Calculated properties

1. InBF₄ (indium(I) tetrafluoroborate) (Pnma), oxygen replacing fluorine (O_F) (site 3 of 3), substitution level 1/16: DFT (PBE) mean distance from the doped site to its nearest neighbour 1.434 Å, change in volume per atom 0.864 %
2. LiInW2O6 (Fm-3m): r2SCAN meta-GGA (remark: doubtful: the cell and its end members may not have kept one structure) energy of mixing from LiWO3 and InWO3 in the R-3c structure 55.51 meV/atom
3. ClF₃Na₄ (Pm3̄m): DFT (PBEsol) (remark: doubtful: the cell and its end members may not have kept one structure) energy of mixing from NaF and NaCl in the Fm-3m structure 119.4 meV/atom
4. C (carbon), substitutional boron atom (B_C) in a sheet, with 3.12% boron and +2% equibiaxial strain in the sheet plane: r2SCAN meta-GGA work function 5.19 eV
5. AlAsGaN (P3m1), (112̄0) surface plane, film 10.6 angstroms in thickness: r2SCAN meta-GGA surface energy -0.17 J/m²
6. HfO₈Si₂Th (I4̄m2), nitrogen replacing oxygen (N_O) (site 1 of 2), substitution level 1/24: DFT (PBEsol) calculated widest gap near the Fermi level 3.545 eV, calculated gap between filled and empty levels 0.000 eV
7. AlBN₂ (R3m), neutral antisite boron on the aluminum sublattice (B_Al), supercell size: 28 atoms, reference: pure elements: r2SCAN meta-GGA formation energy 0.32 eV
8. AlPS₄ (aluminium thiophosphate) (I4̄), (100) surface plane, film 5.5 angstroms in thickness: DFT-LDA (remark: doubtful: it includes the strain energy of another functional's geometry) surface energy 0.15 J/m²
9. AsBi₃Ca₂Mg₄ (P3m1), neutral magnesium vacancy (V_Mg) (site 1 of 4), 30-site supercell: DFT (PBEsol) calculated widest gap near the Fermi level 0.280 eV, calculated gap between filled and empty levels 0.000 eV
10. ordered Hf₀.₂Ti₀.₂Zr₀.₆N (Imm2): revPBE formation energy -1.80 eV per atom
11. TiSi (Cmmm), (010) surface, 6.3 Å film: vdW-DF-cx work function 3.72 eV
12. 1T-hafnium(IV) selenide, atomically thin sheet, 2-layer: PBE+D3(BJ) electron affinity 5.02 eV
13. Ta₄Zn₅ (I4/mmm), silver replacing zinc (Ag_Zn) (12-fold site), 20% Ag doping: vdW-DF-cx density of states within about 0.4 eV of the Fermi level 0.535 states/eV per atom
14. Cu2SSe (P3m1): DFT-LDA density of states within about 0.4 eV of the Fermi level 0.353 states/eV per atom
15. ordered In₀.₅Ga₀.₅P₀.₂₅As₀.₅Sb₀.₂₅ (Pm): MACE-MPA-0 (machine-learned potential) bulk modulus 53 GPa
16. Ti2SiGe (C2/m), (010) surface, 3.6 Å film: DFT (PBEsol) work function 3.87 eV
17. quartz (silicon(IV) oxide) (P3₂21), (0001) surface plane, film 5.5 angstroms in thickness: r2SCAN meta-GGA surface energy 2.58 J/m² [expt.: SiO2 (quartz, P3121): mean surface energy = 0.78 J/m² (powder)]
18. In (Fm-3m): PW91 calculated band gap 0.00 eV [expt.: In (I4/mmm): band gap = 0 eV (a metal, no gap)]
19. ordered Cd₀.₄Zn₀.₆S₀.₈Se₀.₂ (Cm), arsenic replacing sulfur (As_S) (site 4 of 4), substitution level 1/12: DFT (PBE) substitution energy 2.26 eV
20. ordered PbSe₀.₁₂₅S₀.₃₇₅Te₀.₅ (I4/mmm): r2SCAN meta-GGA hole mass (harmonic mean over directions) 0.104 m_e
21. spinel CoCr2O4 (Fd-3m), neutral Cr vacancy, 28-atom cell: DFT (PBEsol) net spin moment of the cell 29.99 μB, largest spin moment on one atom 2.797 μB
22. As₃Be₃La₂P (Amm2): DFT (PBE) (remark: doubtful: the cell and its end members may not have kept one structure) energy of mixing from Be3La2P4 and Be3La2As4 in the P-6m2 structure 0.165 meV/atom
23. TiNiSi4 (R-3m): SevenNet-l3i5 (machine-learned potential) (remark: without LO-TO splitting) highest zone-center phonon frequency 422 cm⁻¹
24. 3R-tungsten(IV) sulfide (R3m), atomically thin sheet, 3-layer: r²SCAN+D3(BJ) cleavage energy 0.47 J/m²